Calculated properties

NaSbBr<sub>2</sub>F<sub>2</sub> (P1, #1)
functional: r2SCAN
mean atomic volume: 26.5 Å^3/atom

intermetallic Li<sub>2</sub>SrAl<sub>4</sub> (R-3m, #166)
functional: r2SCAN
mean atomic volume: 21.5 Å^3/atom

potassium calcium tantalum sulfide KCaTaS<sub>4</sub> (Pnma, #62)
functional: r²SCAN+rVV10
mean atomic volume: 30.0 Å^3/atom

BNH<sub>2</sub> (R3m, #160)
functional: r²SCAN+rVV10
mean atomic volume: 6.1 Å^3/atom
lab value: BNH2 (P43212): volume = 10.14 Å³/atom (diffraction)

SrPd3Cu2 (P6/mmm)
functional: r2SCAN
mean atomic volume: 17.4 Å^3/atom

MgNaBO<sub>3</sub> (C2/c, #15)
functional: r2SCAN
mean atomic volume: 9.9 Å^3/atom
lab value: volume = 10.02 Å³/atom (295 K, diffraction)

lutetium silver cadmium selenide Lu<sub>2</sub>Ag<sub>2</sub>CdSe<sub>5</sub> (C2/m, #12)
functional: r²SCAN+rVV10
mean atomic volume: 22.9 Å^3/atom

titanium tantalum carbide TiTa<sub>2</sub>C<sub>2</sub> (P-3m1, #164)
functional: r2SCAN
mean atomic volume: 12.5 Å^3/atom

CaSc2P2 (I4/mmm)
functional: r2SCAN
mean atomic volume: 23.4 Å^3/atom

ZnAl2GeP4 (P2221)
functional: r²SCAN+rVV10
mean atomic volume: 20.1 Å^3/atom

mercury tin fluoride Hg<sub>2</sub>Sn<sub>3</sub>F<sub>14</sub> (I4/m, #87)
functional: r2SCAN
mean atomic volume: 17.6 Å^3/atom

PbPdO2 (Imma)
functional: r2SCAN
mean atomic volume: 15.2 Å^3/atom
lab value: volume = 15.05 Å³/atom (diffraction)

rhenium phosphide ReP<sub>3</sub> (Pnma, #62)
functional: r2SCAN
mean atomic volume: 15.5 Å^3/atom

potassium rhodium sulfide K<sub>2</sub>Rh<sub>3</sub>S<sub>6</sub> (P-31m, #162)
functional: r2SCAN
mean atomic volume: 21.7 Å^3/atom

beta-lithium thiophosphate
functional: r2SCAN
mean atomic volume: 20.4 Å^3/atom

anatase-type zirconia (I4<sub>1</sub>/amd, #141)
functional: r2SCAN
mean atomic volume: 14.4 Å^3/atom
lab value: ZrO2 (P21/c): volume = 11.73 Å³/atom (298 K, diffraction)

4Hc-tantalum diselenide
functional: optB86b-vdW
mean atomic volume: 21.9 Å^3/atom
lab value: volume = 21.75 Å³/atom (diffraction)